Ga5Al3Sb8 (space group R3m)
functional: LAK
computed bandgap energy: 0.88 eV

Ni3AgSn3 (space group Cm)
functional: TM
D(E) averaged from about 0.2 eV below to about 0.2 eV above EF: 0.520 states/eV per atom

Ag8Cd (space group I4/mmm)
functional: HSE06 hybrid DFT
D(E) averaged from about 0.2 eV below to about 0.2 eV above EF: 0.264 states/eV per atom

ilmenite-type zinc tin trioxide (space group R-3), -2% [0001] uniaxial strain
functional: r2SCAN0
computed bandgap energy: 4.52 eV
observed: unstrained ZnSnO3 (R-3): optical gap 3.7 eV (at an unstated temperature, by optical absorption)

Nb3Si2 (space group P4/mbm), -2% biaxial strain parallel to (110)
functional: r2SCAN meta-GGA
cell parameter a: 6.707 Å
length of lattice vector c: 3.433 Å
density ρ: 7.206 g/cm^3
average nearest-neighbor distance ⟨dNN⟩: 2.512 Å
shortest Si–neighbor distance in the first coordination shell: 2.369 Å
d_max from Si to its first coordination shell: 2.670 Å

PbS3 (space group P21/m)
functional: r2SCAN+rVV10
atomic volume: 25.5 Å³ per atom

YbPd2Pt (space group P4/mmm), +1.6% biaxial strain parallel to (001)
functional: LDA+SOC
computed bandgap energy: 0.00 eV

Hf3GeO (space group Cmcm)
functional: r2SCAN meta-GGA
density ρ: 12.95 g/cm^3
average nearest-neighbor distance ⟨dNN⟩: 2.357 Å
cell parameter a: 3.467 Å
b lattice parameter: 10.97 Å
length of lattice vector c: 8.412 Å
mean bond length between the Hf site and its 2 nearest neighbours: 2.300 Å

TiMo2AlC2 (space group P63/mmc)
functional: DFT (PBEsol)
bulk modulus K: 234 GPa

La3LuBiSb3 (space group Amm2)
functional: DFT (PBEsol)
atomic volume: 32.3 Å³ per atom

VMo8 (space group I4/mmm), +2.4% biaxial strain parallel to (001)
functional: r2SCAN meta-GGA
atomic volume: 15.9 Å³ per atom

Cd3MgS2Se2 (space group Cmmm), +0.5% [010] uniaxial strain
functional: SOGGA11
total energy per atom referenced to zero strain: 0.091 meV atom⁻¹
uniaxial stress (+ tensile, − compressive): 0.609 GPa

ε-iron monosilicide (space group P213)
functional: HSE06 hybrid DFT
ν (Hill average): 0.209
vL (polycrystal): 8.736 km s⁻¹
polycrystalline shear wave velocity: 5.296 km s⁻¹
ΘD (elastic): 795.3 K
observed: Debye temperature 690 K (from elastic constants, ultrasonic elastic constants)

NbF4 (space group I4/mmm)
functional: DFT-LDA
D(E) averaged from about 0.2 eV below to about 0.2 eV above EF: 0.665 states/eV per atom
Hill shear modulus: 47.36 GPa
VRH Young's modulus: 117.8 GPa
stiffness matrix element C11: 391.3 GPa
stiffness matrix element C12: 9.23 GPa
stiffness matrix element C13: 6.25 GPa

L12 Cu3Al
functional: EAM (force field)
atomic volume: 13.3 Å³ per atom

Sn4Zn2Se5Te (space group P3m1)
functional: B3LYP
computed bandgap energy: 1.10 eV

In3Al2PSb4 (space group C2), +1.5% biaxial strain in the (001) plane
functional: DFT (PBEsol)
computed bandgap energy: 0.32 eV

Fe10SnPb (space group C2/m)
functional: SevenNet-l3i5 (machine-learned potential)
remark: doubtful: it relaxed to a cell whose proportions differ from the given one's by over 8%
atomic volume: 13.4 Å³ per atom

Ba2ZnMoO6 (space group Fm-3m)
functional: HSE06 hybrid DFT
computed smallest direct gap: 3.714 eV

C4H8N2O2Se (space group P-1)
functional: AK13
computed bandgap energy: 2.84 eV

Ba2ZrPbO6 (space group P4/mmm)
functional: DFT (PBEsol)
lowest optical-branch frequency at the BZ center (negative for an imaginary mode): 68.47 cm-1

Ta3Sn (space group Pm-3n), at 8 GPa
functional: optB88-vdW
D(E) averaged from about 0.2 eV below to about 0.2 eV above EF: 1.186 states/eV per atom

K2BaMnV2O8 (space group P-3m1)
functional: HSE06 hybrid DFT
atomic volume: 15.0 Å³ per atom
observed: volume 15.02 Å³/atom (293 K, diffraction)

Ru2NiAl3 (space group P4/mmm), -0.8% [001] uniaxial strain
functional: AM05
D(E) averaged from about 0.2 eV below to about 0.2 eV above EF: 0.580 states/eV per atom
total energy per atom referenced to zero strain: 0.779 meV atom⁻¹
uniaxial stress (+ tensile, − compressive): -2.094 GPa